First-principles data

crystal & space group & system & functional & volume [Å³ per atom] & expt. \\
\hline
SrW$_{2}$O$_{6}$ & No. 12 & biaxially strained by -1% in the (001) plane & PBEsol & 13.7 & - \\
ZnCdI$_{4}$ & No. 17 & - & optB88-vdW & 39.1 & - \\
MgSc$_{2}$O$_{4}$ & No. 227 & - & PBEsol & 11.9 & - \\
zinc-blende ZnSe & No. 216 & +3% uniaxial strain parallel to [001] & LDA & 21.9 & unstrained ZnSe (F-43m): volume 22.76 Å³/atom (diffraction) \\
Ta$_{2}$V$_{4}$N$_{3}$ & No. 12 & - & r2SCAN & 11.4 & - \\
NbVSe$_{5}$ & No. 62 & - & HISS & 31.9 & - \\
Ba$_{3}$Ca$_{2}$SnS$_{6}$ & No. 5 & - & MACE-MPA-0 (machine-learned potential) & 29.3 & - \\
Ga$_{4}$As$_{2}$BiP & No. 82 & - & HSE12s & 24.1 & - \\
BaSiS$_{3}$ & No. 12 & - & HSE06 & 25.6 & - \\
RuRh & No. 129 & - & LDA & 13.2 & - \\
AuSnSb & No. 216 & - & LDA & 24.8 & - \\
W$_{2}$SiGe & No. 10 & - & OFR2 & 14.9 & - \\
KAuF$_{6}$ (potassium hexafluoroaurate) & No. 166 & - & optPBE-vdW & 15.6 & volume 14.83 Å³/atom (diffraction) \\
Mn$_{2}$PtGe & No. 123 & - & HSE06 & 15.6 & - \\
Ga$_{2}$O$_{3}$ (gallium(III) oxide) & No. 194 & - & r2SCAN+SOC & 10.2 & Ga2O3 (C2/m): volume 10.44 Å³/atom (273 K, diffraction) \\
Zr$_{6}$Ti$_{4}$CuAg & No. 139 & - & SCAN+rVV10 & 19.5 & - \\
CuInGa$_{4}$O$_{8}$ & No. 216 & - & PBEsol & 10.9 & - \\
Mo$_{2}$Al & No. 194 & - & r2SCAN & 15.2 & - \\
Ta2NiAl3 & P63/mmc & at 20 GPa & r2SCAN+rVV10 & 13.2 & - \\
PtB (platinum monoboride) & No. 164 & - & TM & 11.3 & PtB (P63/mmc): volume 9.91 Å³/atom (diffraction) \\
LiO (lithium peroxide) & No. 189 & under 6 GPa & PET-OMat-S (machine-learned potential) & 7.8 & LiO (P63/mmc) at ambient pressure: volume 8.37 Å³/atom (diffraction) \\
MgCdZnSeS$_{2}$ & No. 5 & - & r2SCAN & 23.5 & - \\
PbSi$_{3}$O$_{8}$ & No. 10 & - & PBEsol & 9.2 & - \\
NbRuPdCu & Pmmm & - & LDA & 13.7 & - \\